GaTi6BSb (P-6, hexagonal), at 8 GPa; DFT (LDA); volume: 14 Å³ per atom
Nb2HfPb3O9 (Cmmm, orthorhombic), +2.4% biaxial strain in the (001) plane; DFT-PBEsol; volume: 14 Å³ per atom
SiO2 (C2/c, monoclinic); DFT (LDA); volume: 13 Å³ per atom; vs expt.: volume 17.22 Å³/atom (diffraction)
HgZnS2 (P63mc), at 1.5 GPa; Stillinger-Weber (force field); volume: 22 Å³ per atom